DFT results

YSbO3 (R3m) by r2SCAN meta-GGA → static dielectric constant 8
CsCl-type RuSi (Pm-3m) by r2SCAN-L → calculated band gap 0.0 eV [experimental value: RuSi (P213): band gap = 0.31 eV (activated resistivity)]